Computed values

BiTaO4 (bismuth tantalate) (No. 36)
functional: WC
calculated smallest direct gap: 3.035 eV
experiment: BiTaO4 (P-1): band gap 2.77 eV (powder, UV-visible diffuse reflectance)

Mg2Pb5S5Se2 (R3m)
functional: BEEF-vdW
calculated smallest direct gap: 0.764 eV

Au2CdGeS3Se (No. 8)
functional: HSE
calculated smallest direct gap: 1.431 eV

SnGeSi4 (No. 164)
functional: r²SCAN
remark: doubtful: the gap is so narrow that the bands may be crossed or inverted
calculated smallest direct gap: 0.323 eV

C15H15N3O2 (No. 2)
functional: vdW-DF-C09
calculated smallest direct gap: 1.427 eV

Cs5AuO2Se (No. 123)
functional: SCAN+rVV10
calculated smallest direct gap: 1.334 eV

C2H8Cl2N4Te2Zn (No. 2)
functional: DD-RSH-CAM
calculated smallest direct gap: 5.166 eV

CoPSe (cobalt phosphoselenide) (No. 14), pressure: 12 GPa
functional: HSE
calculated smallest direct gap: 1.568 eV

lithium niobite (LiNbO2), -3.6% [11-20] uniaxial strain
functional: Hartree-Fock
calculated smallest direct gap: 8.160 eV

Sr4Ga6O12S (No. 217)
functional: r2SCAN+rVV10
calculated smallest direct gap: 2.975 eV

Sr2Ca2MgCdP4 (No. 8), +2% [100] uniaxial strain
functional: Hartree-Fock
calculated smallest direct gap: 7.397 eV

LaAlCl6 (No. 5)
functional: HSE06+D3
remark: doubtful: two programs disagree under rev-vdW-DF2
calculated smallest direct gap: 5.855 eV

CsHgNO3Cl2 (No. 194)
functional: CAM-B3LYP
calculated smallest direct gap: 8.354 eV
experiment: band gap 3.1 eV

Ba2LaTaO6 (No. 14), ε_biax = +2.4% in the (010) plane
functional: HSE
calculated smallest direct gap: 5.059 eV
energy relative to the unstrained cell: 12.10 meV/atom
mean in-plane stress, positive in tension: 4.877 GPa

CTe2 (carbon ditelluride) (No. 64)
functional: r2SCAN+rVV10
calculated smallest direct gap: 0.917 eV

XeF2 (xenon difluoride) (No. 139)
functional: HSE06+D3(BJ)
calculated smallest direct gap: 4.448 eV

YLuCl2Br4 (No. 5)
functional: r2SCANh
calculated smallest direct gap: 5.369 eV

C8H6N2O2Te4 (No. 2), (010)-plane biaxial strain: +2%, cell clamped out of plane
functional: HSE06+D3(BJ)
calculated smallest direct gap: 0.287 eV
energy relative to the unstrained cell: 0.715 meV/atom
mean in-plane stress, positive in tension: 0.319 GPa

stannite-type copper zinc silicon sulfide, ε_biax = -1.6% in the (110) plane
functional: LDA
calculated smallest direct gap: 1.161 eV
experiment: unstrained Cu2ZnSiS4 (wurtz-stannite, Pmn21): smallest direct gap 3.39 eV (single crystal, E perpendicular to c, extrapolated to 0 K, piezoreflectance)

Cs4MgAs2 (R-3m)
functional: HSE12s
calculated smallest direct gap: 1.217 eV

GeBi4STe6 (No. 164)
functional: r2SCAN+rVV10
calculated smallest direct gap: 0.583 eV

Zn5HgSe3Te3 (No. 156), pressure: 0.5 GPa
functional: HSE12
calculated smallest direct gap: 1.539 eV
median energy of the optical transitions: 5.833 eV

Hf4Fe4Ir2Rh2AlIn3 (No. 42)
functional: HSE12s
remark: doubtful
calculated smallest direct gap: 0.935 eV

Li14P2N6O3 (No. 147), ε_biax = +2.4% in the (0001) plane
functional: HSE06@PBE
calculated smallest direct gap: 5.283 eV

ScHf2NbO8 (I-4m2), on the lattice of AlHf2NbO8
functional: HSE
calculated smallest direct gap: 4.583 eV
hole mass (harmonic mean over directions): 2.816 m_e

Zn4SeTe2S (Cm), +1.6% uniaxial strain along [001], other dimensions held
functional: SG4
calculated smallest direct gap: 0.832 eV

AgAuCl4 (silver tetrachloroaurate) (No. 12)
functional: GW (G0W0@PBE)
calculated smallest direct gap: 2.795 eV

C3H12GaN (No. 160), pressure: 6 GPa
functional: DD-r2SCANH
calculated smallest direct gap: 8.592 eV

SrCo2Ga2 (No. 70)
functional: HSE
calculated smallest direct gap: 0.303 eV

PdS6Br2 (P-1), +1% uniaxial strain along [001], other dimensions held
functional: rev-vdW-DF2
calculated smallest direct gap: 0.956 eV

Sc3B2N5 (I-4m2)
functional: B3PW91
calculated smallest direct gap: 2.264 eV

Au2ZnSiSe4 (No. 31), -2% [001] uniaxial strain
functional: HSE
calculated smallest direct gap: 1.844 eV